First-principles data

orthorhombic ZrNi2Cu3 (Cmmm) | DFT (PBEsol) | cell volume per atom 13 Å^3/atom
ZrTi2TaGe2 (P4mm) | DFT (PBEsol) | cell volume per atom 17 Å^3/atom
orthorhombic Ba2Bi3 (Immm), -1% biaxial strain in the (001) plane | HSE06 hybrid DFT | cell volume per atom 38 Å^3/atom; vs observed: unstrained Ba2Bi3 (Immm): volume 38.43 Å³/atom (293 K, diffraction)
Sc6O (P-31m), -4.5% uniaxial strain along [0001] | SevenNet-l3i5 (machine-learned potential) | cell volume per atom 20 Å^3/atom
rhombohedral Sn2Ge3S2Se3 (R3m) | r2SCAN meta-GGA | cell volume per atom 25 Å^3/atom
monoclinic HfTaVC2 (C2) | r²SCAN+D3(BJ) | cell volume per atom 13 Å^3/atom
Hf2V2CN2 (Imm2) | HISS | cell volume per atom 12 Å^3/atom
tetragonal ZrPbTe (P4/nmm) | PET-OMAD-S (machine-learned potential) | cell volume per atom 25 Å^3/atom
tetragonal MoNi2Al (P4/mmm) | SCAN+rVV10 | cell volume per atom 12 Å^3/atom
tetragonal CaLa2CSn (P4/mmm) | HSE06 hybrid DFT | cell volume per atom 27 Å^3/atom
CdIn4Sb4S (R3m) | r2SCAN meta-GGA | cell volume per atom 33 Å^3/atom
full-Heusler HfPd2In | r²SCAN+D3(BJ)-ATM | cell volume per atom 17 Å^3/atom
tetragonal PdGa2 (I4/mcm) | rSCAN | cell volume per atom 16 Å^3/atom
tetragonal SrSiAs2 (I-42d) | TM | cell volume per atom 25 Å^3/atom
monoclinic InGaAl2P2Sb2 (Pm) | DFT-LDA | cell volume per atom 25 Å^3/atom
HfAu6Ga (P4/mmm) | PET-OMat-S (machine-learned potential) (remark: doubtful: it relaxed to a cell whose proportions differ from the given one's by over 8%) | cell volume per atom 18 Å^3/atom
cubic TiNbCr4 (F-43m) | r2SCAN meta-GGA | cell volume per atom 13 Å^3/atom
rhombohedral Mg2Pb2SnS5 (R3m), at 3 GPa | PET-MAD-S 1.6 (machine-learned potential) | cell volume per atom 22 Å^3/atom
Ca2C4N4SeS3 (P1) | MACE-MPA-0+D3(BJ) (machine-learned potential) | cell volume per atom 18 Å^3/atom
AgGaGeS4 (I-4) | DFT (PBEsol) | cell volume per atom 22 Å^3/atom
B2 NiMn (Pm-3m), +1.5% uniaxial strain along [111] | DFT-LDA | cell volume per atom 11 Å^3/atom; vs observed: unstrained NiMn (Pm-3m): volume 13.23 Å³/atom (diffraction)
monoclinic ScHfP2 (C2/m) | HSE06 hybrid DFT | cell volume per atom 18 Å^3/atom
orthorhombic Cd4SSe3 (Pmn2_1), at 4.5 GPa | HSE06 hybrid DFT | cell volume per atom 26 Å^3/atom
Ba2Zn3Ga (Pmm2) | HISS | cell volume per atom 29 Å^3/atom